r2SCAN+rVV10 gives Rb2PtTe2 [No. 71] a heat of formation of -0.94 eV/atom.

r²SCAN gives Sc16Hf15WN32 [R-3m] a heat of formation of -2.06 eV/atom.

When GeTe (R3m) is measured, the formation enthalpy is -49.5 kJ/mol (powder, 298 K). r2SCAN+rVV10 predicts that alpha-GeTe [R3m] has a heat of formation of -0.04 eV/atom.

r2SCAN+rVV10 gives Ca2Mg(CN2)3 [R-3c] a heat of formation of -0.95 eV/atom.

r²SCAN predicts that Ba10Ru2O13 [Cmmm] has a heat of formation of -2.46 eV/atom.

r²SCAN gives Hf4PdAu [P4/mmm] a heat of formation of -0.49 eV/atom.

r²SCAN gives ScPt2Cd [Fm-3m] a heat of formation of -0.90 eV/atom.

r2SCANh gives LiNb8O16 [No. 2] a heat of formation of -2.73 eV/atom.